Simulation summary

rhombohedral Al2Ti2GeO9 in R-3c, #167 by DD-RSH-CAM with spin-orbit coupling → computed excess of the least direct gap over the band gap by DD-RSH-CAM 0.13 eV
trigonal CaMgScN2 in P3m1, #156 by r²SCAN → magnetic moment 0.0 μB/atom
cubic Mg3CdTe4 in P-43m, #215 by a thermal average over PBEsol's bands (fitted to HSE06's, with spin-orbit coupling) → holes' conductivity mass on HSE06's bands 0.827 mₑ
orthorhombic Na4CdP2 in Pmn21, #31 by r2SCAN+rVV10 → bulk modulus 25 GPa
hexagonal ZnWN2 in P63mc, #186, temperature: 300 by Boltzmann equation in PET-MAD, on a structure that the potential relaxed and DFT didn't → share of the lattice thermal conductivity that is tunnelling between modes at 300 K by the Boltzmann equation in a learned potential 0.19 %, share of the heat-carrying phonons' scattering that is by four-phonon collisions at 300 K by the Boltzmann equation in a learned potential 9.8 %, free path beyond which half of the heat is carried at 300 K by the Boltzmann equation in a learned potential 73.2 nm, lattice thermal conductivity along a at 300 K by the Boltzmann equation in a learned potential 53.05 W/(m K), lattice thermal conductivity along b at 300 K by the Boltzmann equation in a learned potential 53.05 W/(m K), lattice thermal conductivity along c at 300 K by the Boltzmann equation in a learned potential 16.69 W/(m K)
15R-ZnS by r²SCAN → density 4.13 g/cm³, energy above competing phases -598 meV/atom, cohesive energy 3.19 eV/atom [lab value: ZnS (wurtzite, P63mc): density 4.09 g/cm³ (natural mineral); ZnS (zinc blende, F-43m): cohesive energy 609 kJ/mol]
monoclinic ZnMoO4 by r²SCAN → density 5.72 g/cm³, energy above competing phases -26 meV/atom, cohesive energy 5.06 eV/atom [lab value: ZnMoO4 (P-1): density 4.34 g/cm³]
orthorhombic LiBO2 in Pna21, #33 by G₀W₀@r2SCAN → least direct gap by G0W0 from r2SCAN 11.99 eV, excess of the least direct gap over the band gap by G0W0 from r2SCAN 0.40 eV [lab value: LiBO2 (P21/c): optical gap 7.56 eV (vacuum-UV transmission cutoff)]
monoclinic Ba2Ti3O8 in C2/m, #12 by r²SCAN → density 4.83 g/cm³, energy above competing phases 77 meV/atom, cohesive energy 6.47 eV/atom [lab value: Ba2Ti3O8 (phase not stated): density 5.91 g/cm³]
cubic SnO2 in Fd-3m, #227 by r2SCAN+rVV10 → magnetic moment 0.0 μB/atom
rhombohedral Mg3IrO6 in R-3, #148 by r²SCAN → largest atomic moment 1.18 μB, magnetisation 0.00 T, lead of parallel spins over the best other order -60 meV per magnetic atom
Na2Li2CaBi2 in R-3m by HSE06+D3 → formation energy -0.7 eV/atom